DFT results

Compound, Space group, Case, Theory, Remark, Result, experiment
rhombohedral NaNbO₃ (sodium niobium oxide), R3c, -, PBE, -, calculated largest energy gap near the Fermi level 2.880 eV; calculated occupied-unoccupied gap 2.880 eV, NaNbO3 (Pbcm): band gap 3.4 eV (photoconductivity)
tetragonal In₂BPAs₂, I4̄m2, "germanium substitutional on boron (GeB), substituted fraction x = 1/5", PBEsol, doubtful: it includes the strain energy of another functional's geometry, ΔE_sub -1.48 eV, -
AgAl₃, -, "slab model of the (112̄0) surface, around 10 angstroms thick, outermost silver swapped out for zinc", r²SCAN, -, work function 4.13 eV, -
Ag (elemental silver), -, "slab model of the (111) surface, film thickness ~12 Å", PW91, -, work function 4.51 eV, -
tetragonal Sc₂Hf₂CuAg₃, I4mm, -, PBE, doubtful: it includes the strain energy of another functional's geometry, "E_mix (ref. ScHfCu₂ and ScHfAg₂, both P4/mmm) 13.15 meV/atom", -
orthorhombic PbF₂ (lead difluoride), Immm, "gallium substitutional on lead (GaPb), (110)-oriented, in-plane biaxial strain of +1.6%, 1 of 8 sites doped", PBEsol, -, calculated largest energy gap near the Fermi level 2.250 eV; calculated occupied-unoccupied gap 0.594 eV, "undoped PbF2 (CaF2 type, Fm-3m): band gap 5.0 eV (approximate)"
monoclinic Ge₂Si₃, C2/m, "(001) slab, hydrogen-terminated film, 16.0 Å thick", HSE06@PBE, -, calculated bandgap energy 1.56 eV, -
hexagonal SrAu₅, P6/mmm, -, SCAN, -, calculated bandgap energy 0.00 eV, -
romarchite (stannous oxide), -, "atomically thin sheet, 3-layer", PBEsol, -, IP 4.39 eV, "SnO (P4/nmm): ionisation energy 4.65 eV (film, p-type, measured in air, photoelectron spectroscopy in air)"
tetragonal rutile stannic oxide, -, "(100) slab, 11.9 Å slab", HSE06@PBE, -, calculated bandgap energy 2.90 eV, SnO2 (P42/mnm): band gap 3.7 eV (n-type)
InN, F-43m, "Mg substituting for In, 1 in 16", PBE, -, a 5.035 angstrom; average nearest-neighbor distance at the 4-coordinate dopant site 2.121 angstrom; ΔV/V (per-atom volumes) -1.067 %, -
orthorhombic tridymite (SiO2), C2221, -, PBE, -, V/N 15.7 A^3/atom, volume 15.08 Å³/atom (diffraction)